Formula	Space group	Method	Result	experiment
Pr2Co7B3	P6/mmm	r2SCAN	cell volume per atom 12 Å³ per atom	volume = 12.15 Å³/atom (diffraction)
Ti-Nb compound TiNb7	#139	r2SCAN	wavelength of the dip in reflectivity 580 nm; reflectivity at the dip 51 %	-
Hf-Nb compound HfNb11	#65	r2SCAN	⟨V_Bader⟩(Hf) 16.7 Å3; ⟨V_Bader⟩(Nb) 18.5 Å3	-
NiMn2Se4	Fd-3m	r2SCAN	unscreened intraband plasma energy 2.63 eV; ħω of the lowest plasmon 18.98 eV; solar absorptance at zero transmittance 55 %; VLT (10 nm film) 41 %; absorptive part ε2 of the interband dielectric function averaged from 800 to 2500 nm 20	-
La-Pd-Pt compound LaPdPt4	#187	r2SCAN	optical absorption per unit volume of a small spherical particle in water between 400 and 700 nm 14 μm²/μm³; optical absorption per unit volume of a small spherical particle in water between 700 and 1350 nm 4.1 μm²/μm³	-
La-Mg-Rh-Sn compound LaMgRhSn2	#129	r2SCAN	cell volume per atom 24 Å³ per atom	-
Ba-Sr-Ga-Sn compound Ba2SrGa2Sn2	#71	r2SCAN	interband ε2 at 3 eV 12; interband ε2 at 5 eV 5.4	-
gold iodide AuI7	#2	r²SCAN+rVV10 shifted to the HSE06 gap	589 nm refractive index along an indicatrix axis inclined at 41° to b 1.53; index of refraction at 51° to the a-axis for a wavelength of 589 nm 3.29; index of refraction at 42° to the a-axis for a wavelength of 589 nm 3.74	-